First-principles data

[DFT-r2SCAN] FeGa₄Ni₂₄Si₃ (space group Pm3̄m, no. 221): elastic shear modulus = 102 GPa, Young's modulus E = 264 GPa
[DFT-PBEsol] MgZrRh2 (space group Fm-3m), (111) surface: E_surf = 2.20 J m⁻²
[DFT-r2SCAN] BaCaH₄ (011) (space group P2₁/m, no. 11): E_surf = 0.45 J m⁻²
[r2SCAN+rVV10] PbS₈Sr₇ (space group Fm3̄m, no. 225): mean atomic volume = 27.1 Å3/atom
[DFT-r2SCAN] AlCu₁₄Sc (space group Amm2, no. 38): formation enthalpy = -0.08 eV per atom
[DFT-r2SCAN] Al₂ScTa (space group I4/mmm, no. 139): density = 6.63 g/cm^3, energy relative to the most stable decomposition products = 128 meV per atom, cohesive energy = 5.10 eV per atom, Fermi-level density of states = 0.66 per eV per atom
[r2SCAN+rVV10] NaLiMgSnSe4 (space group I-4), (100) surface: E_surf = 0.52 J m⁻²
[DFT-r2SCAN] cubic Laves phase Co₂Nb: elastic shear modulus = 88 GPa, Young's modulus E = 231 GPa; vs measured: Young's modulus 290 GPa (nanoindentation)